## Mg4TeSe3 (Pm-3m)
HSE06 results
a-axis lattice constant: 5.597 Å
ρ_calc: 4.372 g cm⁻³
⟨dNN⟩: 2.799 Å
minimum first-shell distance around Mg: 2.799 Å
largest Mg–ligand distance in the first coordination shell: 2.799 Å

## Sc2InN3 (Immm, #71), at 5 GPa
r2SCAN results
a-axis lattice constant: 3.213 Å
cell parameter along the b axis: 4.531 Å
c: 9.567 Å
ρ_calc: 5.883 g cm⁻³
⟨dNN⟩: 2.227 Å
minimum first-shell distance around Sc: 2.208 Å

## VRuCoSi3 (R3m, #160)
r2SCAN results
a-axis lattice constant: 3.826 Å
c: 19.83 Å
ρ_calc: 5.851 g cm⁻³
⟨dNN⟩: 2.324 Å
minimum first-shell distance around Si: 2.248 Å
largest Si–ligand distance in the first coordination shell: 2.741 Å

## MgZn2O3 (P3m1)
PBEsol results
a-axis lattice constant: 3.231 Å
c: 7.867 Å
ρ_calc: 4.741 g cm⁻³
⟨dNN⟩: 1.970 Å

## Nb4AuAlC2 (P-6m2, #187)
r2SCAN results
a-axis lattice constant: 3.145 Å
c: 13.82 Å
ρ_calc: 8.689 g cm⁻³
⟨dNN⟩: 2.355 Å

## Si6GeC5 (P31m, #157)
HSE06 results
a-axis lattice constant: 5.547 Å
c: 5.267 Å
ρ_calc: 3.563 g cm⁻³
⟨dNN⟩: 1.934 Å
minimum first-shell distance around Si: 1.872 Å
largest Si–ligand distance in the first coordination shell: 1.967 Å

## TiVC2 (P63/mmc, #194)
r2SCAN results
a-axis lattice constant: 2.994 Å
c: 9.764 Å
ρ_calc: 5.381 g cm⁻³
⟨dNN⟩: 2.104 Å

## Fe2Pd3Ag (P4/mmm, #123)
r2SCAN results
a-axis lattice constant: 2.770 Å
c: 11.35 Å
ρ_calc: 10.28 g cm⁻³
⟨dNN⟩: 2.658 Å
average distance between Ag and its 12 nearest neighbours: 2.839 Å

## La2Pd2GeAs (P-6m2), at 4 GPa
r2SCAN results
a-axis lattice constant: 4.333 Å
c: 8.094 Å
ρ_calc: 8.054 g cm⁻³
⟨dNN⟩: 2.736 Å
minimum first-shell distance around La: 3.206 Å
largest La–ligand distance in the first coordination shell: 3.229 Å

## Mg4AuTl (I422)
r2SCAN results
a-axis lattice constant: 6.712 Å
c: 5.902 Å
ρ_calc: 6.227 g cm⁻³
⟨dNN⟩: 2.896 Å

## antiperovskite ZnCo3N
r2SCAN results
a-axis lattice constant: 3.721 Å
ρ_calc: 8.259 g cm⁻³
⟨dNN⟩: 2.014 Å
average distance between Co and its 2 nearest neighbours: 1.860 Å
average distance between Zn and its 2 nearest neighbours: 2.631 Å
measured: a = 3.764 Å

## SeOF2 (P21/m, #11), at 4 GPa
HSE06+D3 results
a-axis lattice constant: 3.859 Å
cell parameter along the b axis: 6.904 Å
c: 4.393 Å
ρ_calc: 4.033 g cm⁻³
⟨dNN⟩: 1.668 Å
minimum first-shell distance around F: 1.757 Å

## SrGaB2O6 (R-3, #148), -0.5% biaxial strain in the (0001) plane
r2SCAN results
a-axis lattice constant: 4.832 Å
c: 16.75 Å
ρ_calc: 4.044 g cm⁻³
⟨dNN⟩: 1.543 Å
minimum first-shell distance around Ga: 1.971 Å
largest Ga–ligand distance in the first coordination shell: 1.971 Å

## RhAsTe (P213, #198)
r2SCAN results
a-axis lattice constant: 6.202 Å
ρ_calc: 8.503 g cm⁻³
⟨dNN⟩: 2.553 Å
measured: RhAsTe (pyrite-type derivative): density 8.66 g/cm³ (298 K, X-ray density)

## RbMgH2F (P4/mmm, #123), +1.5% uniaxial strain along [110]
r2SCAN results
a-axis lattice constant: 4.110 Å
c: 4.081 Å
ρ_calc: 3.151 g cm⁻³
⟨dNN⟩: 2.215 Å
minimum first-shell distance around F: 2.040 Å
largest F–ligand distance in the first coordination shell: 2.040 Å

## alpha-Li3Sb
HSE06 results
a-axis lattice constant: 4.656 Å
c: 8.290 Å
ρ_calc: 3.042 g cm⁻³
⟨dNN⟩: 2.690 Å
measured: a = 4.708, c = 8.326 Å (D0_18), density 2.98 g/cm³ (α, X-ray density)

## ordered Mg0.5Zn0.5O (Pmmn, #59), +1% biaxial strain in the (100) plane
r2SCAN results
a-axis lattice constant: 2.984 Å
cell parameter along the b axis: 4.274 Å
c: 6.048 Å
ρ_calc: 5.239 g cm⁻³
⟨dNN⟩: 2.109 Å
minimum first-shell distance around Mg: 2.099 Å

## TiNbCoSi2 (I-4m2, #119), at 2.5 GPa
r2SCAN results
a-axis lattice constant: 3.701 Å
c: 10.96 Å
ρ_calc: 5.662 g cm⁻³
⟨dNN⟩: 2.450 Å
minimum first-shell distance around Nb: 2.458 Å
largest Nb–ligand distance in the first coordination shell: 2.617 Å

## ordered Ge0.125Si0.875 (P-43m, #215), +1.2% uniaxial strain along [111]
r2SCAN results
a-axis lattice constant: 5.480 Å
ρ_calc: 2.717 g cm⁻³
⟨dNN⟩: 2.365 Å
minimum first-shell distance around Si: 2.361 Å
largest Si–ligand distance in the first coordination shell: 2.407 Å
mean transverse strain ε_trans: -0.191 %

## CsMg4PAs2 (P4/mmm, #123), at 3 GPa
r2SCAN results
a-axis lattice constant: 4.348 Å
c: 10.26 Å
ρ_calc: 3.518 g cm⁻³
⟨dNN⟩: 2.730 Å
minimum first-shell distance around Cs: 3.767 Å
largest Cs–ligand distance in the first coordination shell: 4.348 Å

## GaO (Imm2, #44), +0.5% uniaxial strain along [010]
r2SCAN results
a-axis lattice constant: 3.083 Å
cell parameter along the b axis: 8.191 Å
c: 4.859 Å
ρ_calc: 4.640 g cm⁻³
⟨dNN⟩: 1.891 Å
minimum first-shell distance around O: 1.891 Å

## CsLiCu2Br4 (I222, #23)
HSE06 results
a-axis lattice constant: 6.746 Å
cell parameter along the b axis: 8.666 Å
c: 9.330 Å
ρ_calc: 3.571 g cm⁻³
⟨dNN⟩: 2.496 Å
average distance between Cu and its 3 nearest neighbours: 2.414 Å

## CoPt3O6 (Cmmm, #65)
HSE06 results
remark: not the ground state
a-axis lattice constant: 7.058 Å
cell parameter along the b axis: 9.901 Å
c: 3.156 Å
ρ_calc: 11.15 g cm⁻³
⟨dNN⟩: 2.004 Å
minimum first-shell distance around O: 1.965 Å

## KLiSe (P4/nmm, #129), at 1.5 GPa
PBEsol results
a-axis lattice constant: 4.387 Å
c: 7.052 Å
ρ_calc: 3.059 g cm⁻³
⟨dNN⟩: 2.809 Å
minimum first-shell distance around Se: 2.587 Å
largest Se–ligand distance in the first coordination shell: 2.587 Å
measured: KLiSe (P4/nmm) at ambient pressure: a = 4.517, c = 7.241 Å (diffraction)